In experiments on SnNb3S6 (hexagonal, Sn-intercalated NbS2), the density is 4.707 g/cm³ (calculated from X-ray cell). According to r2SCAN, SnNb3S6 (P6_322) has a density of 4.60 g/cm^3, an energy above the lowest-energy combination of other phases of -36 meV/atom, an E_coh of 5.21 eV per atom and a total DOS at the Fermi energy of 0.29 per eV per atom.

According to HSE06, β-Na2S2 (P6_3/mmc) has a calculated bandgap of 2.37 eV.

According to r2SCAN, KTaF6 (Cmme) has a volume of 14.3 Å³/atom.

Experiment gives Na3BiO4 (P2/c) a band gap of 2.61 eV (monoclinic, powder). At the HSE06 level, Na3BiO4 (P2/c) shows a calculated smallest direct band-gap energy E_g,dir of 2.85 eV, a density of 5.45 g/cm^3 and an energy above the lowest-energy combination of other phases of -62 meV/atom.

At the r2SCAN+rVV10 level, Cs3Mo2Br9 (R3m) shows a ΔE_f of -1.38 eV per atom.

At the r2SCAN level, Li6TiO5 (I4mm) shows a density of 2.69 g/cm^3, an energy above the lowest-energy combination of other phases of 22 meV/atom and an E_coh of 4.78 eV per atom.

According to r2SCAN+U, Ca2Mn2ScO7 (P1) has a density of 4.39 g/cm^3 and an energy above the lowest-energy combination of other phases of 55 meV/atom.

According to r2SCAN+rVV10, Li2Pt3S4 (Immm) has a volume of 17.4 Å³/atom.

At the r2SCAN level, LiBaAlSb2 (P3m1) shows a magnetic moment of 0.00 μ_B/atom.

At the r2SCAN+U level, MgFe3B8O16 (P2) shows a density of 3.94 g/cm^3 and an energy above the lowest-energy combination of other phases of 30 meV/atom.

At the r2SCAN+U+rVV10 level, LiMnO2 (Pnnm) shows a magnetic moment of 0.00 μ_B/atom.

According to PBE, KLaO2 (R-3m) has a magnetic moment of 0.00 μ_B/atom.

Experimentally, Na3PS4 (P-421c) has a band gap of 4.05 eV (powder, UV-vis diffuse reflectance). At the HSE06 level, cubic Na3PS4 shows a calculated smallest direct band-gap energy E_g,dir of 3.33 eV.

At the r2SCAN level, Mg3In2O6 (C2/m) shows a magnetic moment of 0.00 μ_B/atom.

According to r2SCAN, KLiZrF6 (Cmcm) has a ΔE_f of -3.64 eV per atom.

At the r2SCAN+rVV10 level, MnBr2 (P-1) shows a volume of 25.9 Å³/atom.